Simulation summary

At the r²SCAN level, AlAgS2 (P3m1) shows a volume of 18.3 Å³/atom. Experiment gives it a volume of 18.14 Å³/atom (diffraction).